Relaxed structures from a DFT study of interstitial Co in Si2ON2 (Cmc21)

They can include metastable forms and reference structures, such as a clean host or a free molecule. Learned potentials proposed many of the starting structures, and made any amorphous part.

A periodic cell (CoN32O16Si32, charge -4, net moment 1 μB), relaxed in HSE06 with forces of up to 0.15 eV/Å left:
81
Lattice="8.8846 -5.5009 0 -8.8846 -5.5009 0 0 -5.5009 -9.712" pbc="T T T"
Si 7.26 -10.228 -9.692
Si -2.836 -7.499 -9.694
Si -2.893 -13.021 -9.606
O -0.033 -15.396 -9.506
O -4.486 -12.682 -9.482
O 4.465 -12.713 -9.467
Co -0.103 -11.657 -9.253
N 2.464 -14.454 -9.019
N -6.946 -11.701 -8.994
N 1.982 -11.693 -9.01
N 2.461 -8.99 -8.98
N 6.947 -11.741 -8.946
N 6.275 -9.081 -8.914
N -2.36 -8.959 -8.937
N -2.002 -11.913 -8.752
Si 1.211 -11.779 -7.368
Si 2.828 -9.154 -7.326
Si -2.84 -9.135 -7.309
Si -6.044 -9.034 -7.341
Si -1.576 -6.379 -7.261
Si 1.59 -6.349 -7.317
Si -1.481 -11.892 -7.167
O -4.456 -9.364 -7.158
Si 5.982 -9.142 -7.229
O 0.021 -6.674 -7.06
O 4.395 -9.479 -6.999
N 2.378 -13.058 -6.617
N -6.914 -10.334 -6.587
N 2.52 -7.598 -6.575
N -2.018 -10.371 -6.463
N 6.959 -10.357 -6.542
N 1.862 -10.327 -6.546
N 6.355 -7.651 -6.472
N -2.477 -7.637 -6.534
O -0.081 -12.25 -6.328
Si -6.07 -7.431 -4.968
Si 1.521 -10.204 -4.887
Si 2.899 -7.467 -4.904
Si 1.593 -4.693 -4.907
Si -1.62 -10.194 -4.82
Si 6.047 -7.504 -4.822
Si -2.866 -7.405 -4.845
Si -1.58 -4.794 -4.822
O -4.492 -7.193 -4.749
O 0.021 -4.444 -4.679
O -0.038 -9.879 -4.564
O 4.463 -7.235 -4.587
N -6.418 -8.922 -4.15
N 2.108 -6.156 -4.168
N -2.018 -11.697 -4.059
N 1.964 -11.687 -4.121
N 2.462 -8.955 -4.134
N 6.473 -8.968 -4.066
N -2.506 -8.938 -4.069
N -2.064 -6.186 -4.139
O 0.09 -6.8 -2.715
Si 2.896 -9.102 -2.469
Si -7.318 -6.34 -2.465
Si 1.632 -6.341 -2.509
Si 2.863 -3.582 -2.476
Si -2.828 -9.018 -2.392
Si 7.27 -6.357 -2.412
Si -2.808 -3.688 -2.417
O -0.017 -12.083 -2.251
O 4.462 -9.464 -2.247
O -4.431 -9.305 -2.207
N 1.947 -10.33 -1.704
N -6.401 -7.575 -1.708
N 2.559 -7.586 -1.727
N 6.39 -7.626 -1.663
N 1.966 -4.838 -1.748
N -2.009 -10.362 -1.648
Si -1.07 -6.387 -1.611
N -1.857 -4.808 -1.609
N -2.371 -7.621 -1.525
O 0.154 -3.269 -0.435
Si 1.279 -4.564 -0.1
Si -1.078 -4.33 -0.091
Si 2.868 -7.422 -0.034
Si -7.333 -4.695 -0.036
Si 2.826 -1.991 -0.019

A periodic cell (CoN32O16Si32, charge -3, net moment 2 μB), relaxed in HSE06:
81
Lattice="8.8846 -5.5009 0 -8.8846 -5.5009 0 0 -5.5009 -9.712" pbc="T T T"
Si 2.859 -12.916 -9.705
Si -5.665 -12.85 -9.708
Si -3.206 -12.85 -9.71
Si -7.234 -10.235 -9.69
Si -1.64 -10.234 -9.691
Si 1.542 -10.138 -9.689
Si 7.353 -10.137 -9.689
Si -2.85 -7.415 -9.706
O 0.071 -15.437 -9.476
O 4.447 -12.592 -9.512
O -0.06 -9.931 -9.481
Co 4.448 -9.157 -9.078
N -2.384 -14.395 -8.952
N 1.944 -11.681 -8.959
N 6.949 -11.68 -8.96
N 2.517 -14.43 -8.95
N -6.838 -11.713 -8.935
N -2.033 -11.712 -8.936
N -2.507 -8.929 -8.95
N 2.395 -8.898 -8.95
Si -1.599 -11.872 -7.3
Si 1.589 -11.783 -7.28
Si -6.018 -9.083 -7.277
Si -2.857 -9.083 -7.277
Si 1.61 -6.372 -7.3
Si -1.579 -6.282 -7.281
Si 3.202 -9.066 -7.227
Si 5.692 -9.066 -7.227
O 0.005 -12.103 -7.053
O 0.005 -6.604 -7.056
O -4.437 -9.367 -7.016
N -2.507 -13.07 -6.503
N 2.472 -13.078 -6.526
N -6.921 -10.335 -6.53
N -1.953 -10.335 -6.529
N 2.05 -10.317 -6.533
N 6.846 -10.316 -6.534
N -2.462 -7.577 -6.527
N 2.517 -7.569 -6.502
O 4.447 -9.267 -6.036
Si -1.551 -10.199 -4.867
Si 1.627 -10.174 -4.887
Si -6.022 -7.44 -4.856
Si -2.851 -7.44 -4.857
Si 2.907 -7.439 -4.853
Si 5.988 -7.439 -4.854
Si -1.616 -4.672 -4.887
Si 1.562 -4.698 -4.867
O 0.03 -9.895 -4.668
O -0.019 -4.393 -4.668
O -4.437 -7.177 -4.638
O 4.448 -7.027 -4.489
N -1.934 -11.692 -4.094
N 1.989 -11.677 -4.093
N -6.424 -8.942 -4.097
N -2.45 -8.942 -4.097
N 2.443 -8.907 -4.059
N 6.452 -8.907 -4.06
N -1.978 -6.175 -4.094
N 1.944 -6.191 -4.093
Si -2.858 -9.088 -2.415
Si 2.859 -9.066 -2.417
Si -7.243 -6.353 -2.408
Si -1.631 -6.352 -2.409
Si 1.541 -6.325 -2.427
Si 7.354 -6.325 -2.428
Si -2.85 -3.565 -2.418
Si 2.869 -3.587 -2.415
O -4.437 -9.511 -2.267
O 0.047 -12.153 -2.206
O 4.447 -9.3 -2.216
O -0.036 -6.651 -2.206
N -1.904 -10.323 -1.67
N 1.99 -10.335 -1.661
N -6.319 -7.583 -1.681
N -2.554 -7.583 -1.683
N 2.455 -7.569 -1.654
N 6.439 -7.568 -1.655
N -1.98 -4.834 -1.662
N 1.916 -4.823 -1.67
O -4.435 -6.201 -0.284

A periodic cell (CoN32O16Si32, net moment 1 μB), relaxed in DD-RSH-CAM with forces of up to 0.13 eV/Å left:
81
Lattice="8.8846 -5.5009 0 -8.8846 -5.5009 0 0 -5.5009 -9.712" pbc="T T T"
Si -2.895 -12.942 -9.708
Si 2.9 -12.942 -9.708
Si -7.301 -10.198 -9.71
Si 7.305 -10.199 -9.71
Si -2.844 -7.472 -9.704
Si 2.85 -7.471 -9.704
Co 0.002 -12.241 -9.647
O 0.002 -15.379 -9.521
O -4.46 -12.666 -9.494
O 4.465 -12.668 -9.492
O 0.004 -9.323 -9.483
N -2.485 -8.983 -8.964
N 2.493 -8.982 -8.964
N -2.465 -14.437 -8.942
N 2.469 -14.437 -8.942
N -6.92 -11.697 -8.945
N -1.958 -11.7 -8.946
N 1.962 -11.699 -8.947
N 6.925 -11.697 -8.945
Si -1.599 -11.833 -7.264
Si 1.603 -11.833 -7.264
Si -6.013 -9.09 -7.278
Si -2.866 -9.092 -7.305
Si 2.872 -9.092 -7.305
Si 6.018 -9.091 -7.277
Si -1.57 -6.34 -7.281
Si 1.575 -6.34 -7.281
O 0.002 -12.094 -7.139
O -4.441 -9.346 -7.065
O 4.446 -9.346 -7.064
O 0.002 -6.59 -7.06
N -2.454 -13.101 -6.506
N 2.459 -13.1 -6.507
N -6.899 -10.347 -6.515
N -1.988 -10.346 -6.511
N 1.992 -10.346 -6.512
N 6.904 -10.348 -6.515
N -2.454 -7.603 -6.523
N 2.459 -7.602 -6.523
Si -2.859 -7.454 -4.861
Si 2.865 -7.454 -4.861
Si -1.574 -4.7 -4.853
Si 1.579 -4.699 -4.853
Si -1.579 -10.199 -4.849
Si 1.584 -10.199 -4.849
Si -6.012 -7.452 -4.846
Si 6.017 -7.453 -4.846
O 0.002 -9.947 -4.666
O -4.435 -7.188 -4.656
O 4.44 -7.188 -4.656
O 0.003 -4.438 -4.652
N -1.987 -11.69 -4.084
N 1.992 -11.69 -4.084
N -6.422 -8.941 -4.089
N -2.457 -8.941 -4.082
N 2.462 -8.941 -4.082
N 6.427 -8.942 -4.088
N -1.975 -6.197 -4.091
N 1.98 -6.196 -4.091
Si -2.88 -9.086 -2.424
Si 2.885 -9.086 -2.424
Si -7.303 -6.332 -2.422
Si -1.577 -6.339 -2.428
Si 1.582 -6.338 -2.428
Si 7.308 -6.332 -2.422
Si -2.847 -3.59 -2.422
Si 2.852 -3.589 -2.423
O 0.002 -12.074 -2.229
O -4.454 -9.358 -2.224
O 4.459 -9.359 -2.223
O 0.002 -6.724 -2.227
N -1.988 -10.34 -1.657
N 1.992 -10.339 -1.657
N -6.429 -7.595 -1.659
N -2.486 -7.585 -1.659
N 2.491 -7.584 -1.659
N 6.433 -7.596 -1.659
N -1.926 -4.832 -1.68
N 1.931 -4.833 -1.681
Si -1.405 -4.651 -0.03
Si 1.413 -4.65 -0.03

A periodic cell (CoN32O16Si32, charge -1, net moment 2 μB), relaxed in DD-RSH-CAM with forces of up to 0.22 eV/Å left:
81
Lattice="8.8846 -5.5009 0 -8.8846 -5.5009 0 0 -5.5009 -9.712" pbc="T T T"
Si -2.896 -12.978 -9.677
Si 2.899 -12.975 -9.677
Si -7.303 -10.217 -9.7
Si 7.306 -10.218 -9.7
Si -2.822 -7.477 -9.695
Si 2.827 -7.477 -9.696
O 0.001 -15.42 -9.512
O -4.482 -12.761 -9.489
O 4.487 -12.763 -9.483
Co -0.001 -11.732 -9.443
N -2.496 -14.502 -8.937
N 2.496 -14.498 -8.938
N -2.022 -11.791 -8.903
N 2.026 -11.783 -8.907
N -6.917 -11.704 -8.932
N 6.922 -11.705 -8.932
N -2.351 -8.946 -8.937
N 2.358 -8.946 -8.936
Si -1.621 -11.877 -7.282
Si 1.625 -11.875 -7.284
Si -5.985 -9.119 -7.278
Si -2.814 -9.126 -7.309
Si 2.819 -9.124 -7.308
Si 5.99 -9.121 -7.276
Si -1.576 -6.356 -7.271
Si 1.581 -6.355 -7.271
O 0.003 -12.12 -7.131
O -4.401 -9.363 -7.111
O 4.405 -9.363 -7.107
O 0.003 -6.576 -7.051
N -2.47 -13.143 -6.484
N 2.476 -13.14 -6.487
N -6.863 -10.378 -6.494
N -1.979 -10.384 -6.495
N 1.982 -10.382 -6.496
N 6.867 -10.38 -6.492
N -2.427 -7.634 -6.503
N 2.432 -7.632 -6.503
Si -1.579 -10.235 -4.842
Si 1.583 -10.234 -4.842
Si -5.991 -7.475 -4.843
Si -2.832 -7.476 -4.843
Si 2.838 -7.476 -4.843
Si 5.996 -7.476 -4.841
Si -1.58 -4.718 -4.838
Si 1.584 -4.717 -4.839
O 0.002 -4.441 -4.672
O 0.002 -9.993 -4.641
O -4.411 -7.211 -4.646
O 4.417 -7.212 -4.645
N -2.012 -11.714 -4.076
N 2.017 -11.714 -4.077
N -6.403 -8.962 -4.088
N -2.437 -8.963 -4.069
N 2.441 -8.962 -4.07
N 6.408 -8.963 -4.086
N -1.949 -6.219 -4.061
N 1.955 -6.218 -4.062
Si -2.861 -9.096 -2.41
Si 2.865 -9.096 -2.41
Si -7.3 -6.35 -2.421
Si -1.586 -6.33 -2.376
Si 1.592 -6.33 -2.377
Si 7.304 -6.35 -2.421
Si -2.868 -3.596 -2.423
Si 2.872 -3.595 -2.424
O 0.002 -12.055 -2.283
O -4.436 -9.368 -2.232
O 4.44 -9.37 -2.231
O 0.003 -6.639 -2.106
N -6.41 -7.599 -1.662
N 6.413 -7.599 -1.661
N -1.945 -4.813 -1.685
N 1.952 -4.815 -1.686
N -1.983 -10.36 -1.648
N 1.987 -10.36 -1.649
N -2.48 -7.604 -1.641
N 2.487 -7.603 -1.641
O 0.008 -3.248 -0.51
Si -1.184 -4.366 -0.158
Si 1.196 -4.373 -0.155

A periodic cell (CoN32O16Si32, charge -3), relaxed in DD-RSH-CAM with forces of up to 0.20 eV/Å left:
81
Lattice="8.8846 -5.5009 0 -8.8846 -5.5009 0 0 -5.5009 -9.712" pbc="T T T"
Si 2.854 -12.934 -9.697
Si -7.29 -10.231 -9.685
Si -1.583 -10.23 -9.686
Si 1.612 -10.129 -9.674
Si 7.284 -10.128 -9.674
Si -2.844 -7.432 -9.697
O 0.007 -15.451 -9.498
O 4.448 -12.705 -9.532
O 0.004 -9.948 -9.501
Co 4.448 -9.046 -8.992
N -2.477 -14.388 -8.932
N 2.446 -14.426 -8.935
N -6.847 -11.708 -8.95
N -2.027 -11.707 -8.949
N 1.988 -11.672 -8.94
N 6.906 -11.671 -8.94
N -2.435 -8.924 -8.935
N 2.488 -8.889 -8.931
Si -1.615 -11.887 -7.31
Si 1.583 -11.792 -7.277
Si -6.027 -9.084 -7.28
Si -2.848 -9.083 -7.28
Si 1.625 -6.386 -7.31
Si -1.572 -6.292 -7.277
Si 3.222 -9.129 -7.174
Si 5.674 -9.129 -7.174
O -0.006 -12.061 -7.093
O -4.437 -9.301 -7.087
O 0.016 -6.563 -7.094
N -2.507 -13.093 -6.5
N 2.437 -13.094 -6.514
N -6.882 -10.36 -6.523
N -1.994 -10.359 -6.522
N 2.062 -10.341 -6.511
N 6.835 -10.34 -6.512
N -2.427 -7.593 -6.514
N 2.519 -7.591 -6.501
O 4.447 -9.203 -5.975
Si -1.557 -10.215 -4.871
Si 1.623 -10.184 -4.875
Si -6.03 -7.452 -4.855
Si -2.844 -7.452 -4.854
Si 2.913 -7.449 -4.851
Si 5.983 -7.449 -4.85
Si -1.612 -4.682 -4.875
Si 1.568 -4.714 -4.871
O 0.027 -9.963 -4.701
O -4.437 -7.25 -4.679
O -0.016 -4.463 -4.7
O 4.448 -7.053 -4.494
N -1.962 -11.69 -4.08
N 2.017 -11.671 -4.082
N -6.475 -8.934 -4.093
N -2.398 -8.934 -4.093
N -2.007 -6.169 -4.082
N 1.973 -6.189 -4.08
N 2.419 -8.906 -4.048
N 6.476 -8.906 -4.048
O -4.437 -9.437 -2.397
Si -2.863 -9.07 -2.43
Si 2.858 -9.065 -2.41
Si -7.26 -6.335 -2.413
Si -1.614 -6.334 -2.413
Si 1.563 -6.311 -2.418
Si 7.332 -6.311 -2.417
Si -2.848 -3.563 -2.41
Si 2.873 -3.57 -2.43
O 0.03 -12.078 -2.234
O 4.447 -9.269 -2.242
O -0.02 -6.577 -2.236
N -1.97 -10.324 -1.651
N -6.353 -7.575 -1.69
N -2.521 -7.574 -1.69
N 1.98 -4.824 -1.652
N 1.987 -10.33 -1.649
N 2.437 -7.575 -1.641
N 6.457 -7.575 -1.641
N -1.977 -4.828 -1.649
O -4.437 -6.181 -0.263
Si -5.657 -7.332 -0.053
Si -3.216 -7.332 -0.053

A periodic cell (CoN32O16Si32, charge -3, net moment 2 μB), relaxed in DD-RSH-CAM:
81
Lattice="8.8846 -5.5009 0 -8.8846 -5.5009 0 0 -5.5009 -9.712" pbc="T T T"
Si 2.855 -12.917 -9.7
Si -7.231 -10.236 -9.689
Si -1.643 -10.234 -9.69
Si 1.543 -10.126 -9.675
Si 7.352 -10.125 -9.675
Si -2.846 -7.415 -9.701
O 0.072 -15.492 -9.512
O 4.447 -12.635 -9.537
O -0.062 -9.988 -9.518
Co 4.448 -9.276 -9.133
N -2.348 -14.374 -8.927
N 2.483 -14.417 -8.938
N -6.81 -11.699 -8.928
N -2.062 -11.698 -8.928
N 1.974 -11.666 -8.943
N 6.919 -11.665 -8.944
N -2.472 -8.915 -8.938
N 2.36 -8.876 -8.925
Si -1.612 -11.872 -7.303
Si 1.581 -11.783 -7.276
Si -6.022 -9.077 -7.275
Si -2.852 -9.077 -7.275
Si 1.623 -6.372 -7.303
Si -1.571 -6.282 -7.277
Si 3.198 -9.094 -7.213
Si 5.696 -9.094 -7.213
O -0.006 -12.056 -7.087
O -4.437 -9.302 -7.06
O 0.016 -6.556 -7.09
N -2.506 -13.079 -6.502
N 2.437 -13.088 -6.513
N -6.888 -10.346 -6.517
N -1.986 -10.346 -6.517
N 2.062 -10.334 -6.514
N 6.834 -10.333 -6.515
N -2.427 -7.587 -6.513
N 2.516 -7.578 -6.501
O 4.447 -9.219 -6.032
Si -1.553 -10.209 -4.865
Si 1.629 -10.183 -4.878
Si -6.026 -7.451 -4.853
Si -2.847 -7.451 -4.853
Si 2.911 -7.445 -4.852
Si 5.984 -7.445 -4.853
Si -1.618 -4.681 -4.878
Si 1.564 -4.709 -4.864
O 0.031 -9.957 -4.694
O -4.437 -7.249 -4.67
O -0.02 -4.455 -4.693
O 4.448 -7.054 -4.501
N -1.957 -11.69 -4.082
N 2.02 -11.673 -4.08
N -6.455 -8.939 -4.086
N -2.418 -8.939 -4.086
N 2.426 -8.904 -4.053
N 6.469 -8.904 -4.053
N -2.009 -6.171 -4.081
N 1.967 -6.189 -4.081
Si -2.851 -9.078 -2.415
Si 2.86 -9.055 -2.414
Si -7.242 -6.339 -2.406
Si -1.632 -6.338 -2.407
Si 1.545 -6.312 -2.421
Si 7.35 -6.312 -2.421
Si -2.85 -3.554 -2.415
Si 2.862 -3.577 -2.414
O -4.437 -9.445 -2.279
O 0.046 -12.087 -2.236
O 4.447 -9.244 -2.24
O -0.036 -6.585 -2.237
N -1.938 -10.325 -1.651
N 2.017 -10.333 -1.654
N -6.35 -7.585 -1.676
N -2.524 -7.585 -1.677
N -2.007 -4.832 -1.654
N 1.949 -4.825 -1.651
N 2.43 -7.569 -1.642
N 6.464 -7.569 -1.643
O -4.435 -6.223 -0.305
Si -5.666 -7.349 -0.014
Si -3.205 -7.349 -0.015

A periodic cell (CoN32O16Si32, charge -4, net moment 1 μB), relaxed in DD-RSH-CAM with forces of up to 0.26 eV/Å left:
81
Lattice="8.8846 -5.5009 0 -8.8846 -5.5009 0 0 -5.5009 -9.712" pbc="T T T"
Si 7.268 -10.227 -9.687
Si -2.812 -7.507 -9.695
Si -2.887 -13.005 -9.597
O -0.024 -15.44 -9.533
O 4.489 -12.787 -9.517
O -4.488 -12.74 -9.507
Co -0.053 -11.742 -9.314
N 2.441 -14.434 -9.006
N -6.92 -11.687 -8.981
N 2.097 -11.649 -8.994
N 2.429 -8.958 -8.961
N 6.928 -11.727 -8.935
N 6.327 -9.057 -8.897
N -2.315 -8.942 -8.92
N -2.066 -11.878 -8.714
Si 1.287 -11.803 -7.371
Si -2.839 -9.122 -7.311
Si 2.82 -9.143 -7.321
Si -6.043 -9.035 -7.341
Si -1.581 -6.368 -7.258
Si 1.589 -6.339 -7.313
O -4.455 -9.32 -7.192
Si 5.979 -9.141 -7.228
Si -1.586 -11.894 -7.134
O 0.017 -6.617 -7.084
O 4.391 -9.428 -7.041
N 2.366 -13.069 -6.593
N -6.891 -10.335 -6.573
N 2.49 -7.6 -6.557
N 6.923 -10.365 -6.525
N 1.886 -10.337 -6.537
N -2.465 -7.635 -6.524
O -0.111 -12.161 -6.432
N -2.059 -10.367 -6.44
N 6.354 -7.672 -6.431
Si 1.522 -10.211 -4.885
Si 2.892 -7.472 -4.892
Si -6.074 -7.442 -4.946
Si 1.587 -4.704 -4.9
Si -1.622 -10.2 -4.808
Si 6.038 -7.519 -4.788
Si -2.872 -7.419 -4.839
O -4.496 -7.253 -4.75
Si -1.59 -4.804 -4.815
O 0.014 -4.499 -4.715
O -0.038 -9.921 -4.587
O 4.457 -7.278 -4.596
N 2.131 -6.15 -4.155
N 1.972 -11.687 -4.113
N 2.447 -8.957 -4.122
N -6.457 -8.919 -4.136
N -2.489 -8.938 -4.055
N -2.096 -6.186 -4.131
N -2.028 -11.701 -4.046
N 6.487 -8.974 -4.043
O 0.083 -6.746 -2.791
Si 2.9 -9.092 -2.463
Si -7.312 -6.333 -2.456
Si 1.619 -6.336 -2.505
Si 2.851 -3.584 -2.471
Si -2.849 -9.023 -2.387
Si 7.281 -6.346 -2.403
Si -2.799 -3.684 -2.397
O -0.009 -12.03 -2.26
O 4.47 -9.406 -2.255
O -4.446 -9.302 -2.244
N 1.981 -10.335 -1.692
N -6.413 -7.578 -1.703
N 2.528 -7.588 -1.718
N 6.43 -7.627 -1.655
Si -1.091 -6.409 -1.683
N 1.976 -4.845 -1.738
N -2.024 -10.361 -1.635
N -1.866 -4.818 -1.593
N -2.401 -7.623 -1.53
O 0.161 -3.309 -0.489
Si 1.3 -4.556 -0.091
Si -1.057 -4.34 -0.095
Si 2.889 -7.415 -0.035
Si -7.324 -4.692 -0.033
Si 2.826 -1.985 -0.018

A periodic cell (CoN32O16Si32, charge +1, net moment 2 μB), relaxed in DD-RSH-CAM:
81
Lattice="8.8846 -5.5009 0 -8.8846 -5.5009 0 0 -5.5009 -9.712" pbc="T T T"
O -4.439 -12.675 -9.501
O 4.434 -12.676 -9.501
O -0.003 -9.914 -9.508
O -0.002 -15.407 -9.418
N -2.443 -14.411 -8.937
N 2.439 -14.411 -8.934
N -6.897 -11.673 -8.944
N -1.983 -11.665 -8.943
N 1.979 -11.667 -8.946
N 6.893 -11.672 -8.943
N -2.466 -8.922 -8.942
N 2.462 -8.919 -8.941
Co -0.003 -14.69 -7.346
Si -1.588 -11.809 -7.285
Si 1.583 -11.807 -7.288
Si -6.004 -9.06 -7.283
Si -2.868 -9.07 -7.283
Si 2.862 -9.072 -7.282
Si 5.999 -9.06 -7.285
Si -1.574 -6.344 -7.291
Si 1.568 -6.343 -7.292
O -0.002 -12.165 -7.104
O -4.447 -9.364 -7.066
O 4.441 -9.364 -7.066
O -0.003 -6.643 -7.092
N -2.464 -13.077 -6.515
N 2.458 -13.075 -6.517
N -7.013 -10.284 -6.547
N -1.967 -10.32 -6.518
N 1.961 -10.321 -6.515
N 7.007 -10.284 -6.549
N -2.486 -7.567 -6.516
N 2.48 -7.567 -6.52
Si 2.867 -7.434 -4.852
Si -1.575 -10.181 -4.849
Si 1.571 -10.179 -4.847
Si -6.018 -7.424 -4.848
Si -2.872 -7.433 -4.848
Si 6.014 -7.423 -4.846
Si -1.578 -4.677 -4.833
Si 1.575 -4.676 -4.831
O -4.445 -7.162 -4.651
O 4.44 -7.162 -4.652
O -0.002 -9.921 -4.645
O -0.002 -4.388 -4.632
N -1.98 -11.673 -4.083
N 1.976 -11.674 -4.085
N -6.413 -8.923 -4.092
N -2.46 -8.923 -4.089
N 2.456 -8.921 -4.086
N 6.409 -8.925 -4.094
N -1.985 -6.169 -4.095
N 1.981 -6.17 -4.097
Si -2.862 -9.064 -2.427
Si 2.856 -9.065 -2.424
Si -7.314 -6.325 -2.424
Si -1.579 -6.313 -2.427
Si 1.573 -6.311 -2.429
Si 7.308 -6.325 -2.422
Si -2.88 -3.568 -2.426
Si 2.874 -3.57 -2.425
O -0.003 -12.089 -2.212
O -4.435 -9.332 -2.219
O 4.43 -9.332 -2.219
O -0.003 -6.568 -2.236
N -1.967 -10.321 -1.66
N 1.96 -10.323 -1.659
N -6.419 -7.577 -1.662
N -2.457 -7.574 -1.659
N 2.45 -7.572 -1.662
N 6.413 -7.577 -1.659
N -1.99 -4.822 -1.663
N 1.983 -4.823 -1.66
Si -2.864 -7.418 -0.004
Si 2.86 -7.42 -0.007
Si -7.294 -4.688 -0.001
Si -1.578 -4.673 -0.004
Si 1.573 -4.672 -0.001
Si 7.29 -4.689 -0.003
Si -2.876 -1.933 0
Si 2.872 -1.933 -0.003

A periodic cell (CoN32O16Si32, atomic moments summing to 1.1 μB), relaxed in r2SCAN:
81
Lattice="8.8846 -5.5009 0 -8.8846 -5.5009 0 0 -5.5009 -9.712" pbc="T T T"
Si -7.307 -10.214 -9.704
Si -1.573 -10.213 -9.704
O -4.439 -11.969 -9.575
Co 4.444 -9.289 -9.629
O 4.445 -12.6 -9.466
O 0.003 -15.358 -9.443
O 0.002 -9.855 -9.445
N -2.551 -14.466 -8.969
N 2.502 -14.458 -8.96
N -6.959 -11.743 -8.977
N -1.919 -11.742 -8.978
N 1.943 -11.703 -8.959
N 6.945 -11.703 -8.96
N -2.497 -8.957 -8.96
N 2.555 -8.966 -8.968
Si -1.572 -11.856 -7.309
Si 1.567 -11.856 -7.285
Si -6.011 -9.103 -7.288
Si -2.869 -9.103 -7.288
Si 2.859 -9.101 -7.258
Si 6.03 -9.101 -7.258
Si -1.562 -6.355 -7.286
Si 1.577 -6.356 -7.308
O -0.002 -12.179 -7.03
O -4.44 -9.411 -7.031
O 4.445 -9.439 -7.02
O 0.006 -6.678 -7.032
N -2.494 -13.091 -6.53
N 2.496 -13.093 -6.53
N -6.93 -10.35 -6.537
N -1.95 -10.35 -6.536
N 1.932 -10.342 -6.527
N 6.958 -10.341 -6.527
N -2.491 -7.592 -6.532
N 2.498 -7.591 -6.528
Si -1.587 -10.195 -4.863
Si 1.556 -10.196 -4.851
Si -6.011 -7.441 -4.858
Si -2.869 -7.441 -4.859
Si 2.869 -7.445 -4.853
Si 6.021 -7.446 -4.854
Si -1.551 -4.694 -4.851
Si 1.592 -4.694 -4.864
O -0.015 -9.86 -4.612
O -4.44 -7.096 -4.621
O 4.445 -7.131 -4.616
O 0.021 -4.359 -4.612
N -1.946 -11.703 -4.102
N 1.936 -11.706 -4.108
N -6.354 -8.962 -4.101
N -2.525 -8.961 -4.1
N 2.488 -8.955 -4.103
N 6.401 -8.955 -4.103
N -1.931 -6.205 -4.109
N 1.95 -6.202 -4.101
Si -2.858 -9.091 -2.417
Si 2.868 -9.101 -2.429
Si 1.568 -6.354 -2.431
Si 7.321 -6.353 -2.432
Si -7.307 -6.346 -2.429
Si -1.573 -6.345 -2.43
Si -2.864 -3.6 -2.428
Si 2.863 -3.59 -2.417
O 0.006 -12.188 -2.186
O 4.444 -9.419 -2.2
O -0.002 -6.687 -2.186
O 4.445 -3.98 -2.11
N -1.915 -10.334 -1.683
N 1.935 -10.334 -1.673
N -6.353 -7.568 -1.696
N -2.526 -7.569 -1.697
N 2.504 -7.586 -1.675
N 6.385 -7.585 -1.675
N -1.931 -4.833 -1.673
N 1.921 -4.833 -1.684
Si -5.837 -7.371 -0.041
Si -3.041 -7.37 -0.042
Si 2.87 -7.447 0
Si 1.565 -4.692 -0.007
Si 7.325 -4.691 -0.006
Si -2.866 -1.946 -0.001

A periodic cell (CoN32O16Si32, charge -2, atomic moments summing to 1 μB), relaxed in r2SCAN with forces of up to 0.19 eV/Å left:
81
Lattice="8.8846 -5.5009 0 -8.8846 -5.5009 0 0 -5.5009 -9.712" pbc="T T T"
Si 2.841 -12.954 -9.675
Si -7.324 -10.2 -9.674
Si -1.594 -10.196 -9.674
Si 7.284 -10.204 -9.654
Si -2.883 -7.447 -9.677
Si 1.566 -10.216 -9.649
O -0.013 -15.401 -9.419
O 4.421 -12.614 -9.436
O -0.02 -9.891 -9.426
Co 4.416 -8.726 -9.205
N 2.486 -14.458 -8.924
N 1.858 -11.777 -8.934
N -6.875 -11.69 -8.946
N -2.026 -11.689 -8.94
N 2.527 -9.121 -8.858
N 6.34 -9.075 -8.873
N -2.516 -8.95 -8.924
N -1.916 -6.256 -8.935
Si -1.645 -11.875 -7.289
Si 1.515 -11.853 -7.252
Si -6.038 -9.097 -7.252
Si -2.876 -9.09 -7.253
Si 1.618 -6.38 -7.296
Si -1.55 -6.342 -7.257
Si 2.92 -9.126 -7.231
Si 5.929 -9.111 -7.239
O -0.064 -12.179 -7.021
O -4.457 -9.372 -6.996
O 0.031 -6.673 -7.046
O 4.428 -9.574 -6.662
N -2.536 -13.098 -6.483
N 2.442 -13.099 -6.487
N -6.923 -10.362 -6.496
N -1.988 -10.353 -6.496
N 1.897 -10.355 -6.488
N 6.958 -10.342 -6.498
N -2.474 -7.59 -6.489
N 2.498 -7.607 -6.482
Si -1.619 -10.192 -4.825
Si 1.53 -10.195 -4.838
Si 2.852 -7.456 -4.823
Si 5.998 -7.452 -4.823
Si -6.042 -7.437 -4.817
Si -2.876 -7.432 -4.82
Si -1.564 -4.688 -4.844
Si 1.588 -4.695 -4.825
O -0.045 -9.875 -4.577
O -4.459 -7.112 -4.612
O 0.013 -4.376 -4.584
O 4.425 -7.148 -4.542
N -1.988 -11.694 -4.061
N 1.909 -11.694 -4.078
N -6.403 -8.945 -4.052
N -2.515 -8.94 -4.056
N 2.432 -8.947 -4.067
N 6.422 -8.943 -4.067
N -1.947 -6.186 -4.081
N 1.955 -6.197 -4.061
Si -2.882 -9.052 -2.358
Si 2.839 -9.089 -2.407
Si -7.339 -6.336 -2.404
Si -1.58 -6.332 -2.406
Si 1.572 -6.326 -2.39
Si 7.28 -6.325 -2.39
Si -2.872 -3.587 -2.407
Si 2.852 -3.552 -2.353
O 4.426 -9.344 -2.255
O -0.032 -12.165 -2.171
O -4.457 -9.448 -2.186
O -0.002 -6.658 -2.176
N 1.899 -10.315 -1.652
N -6.378 -7.524 -1.674
N -2.527 -7.529 -1.672
N -1.931 -4.811 -1.653
N -1.957 -10.322 -1.633
N 2.48 -7.582 -1.639
N 6.366 -7.578 -1.64
N 1.929 -4.824 -1.63
O -4.438 -5.882 -0.477
Si -5.61 -7.054 -0.125
Si -3.274 -7.085 -0.109
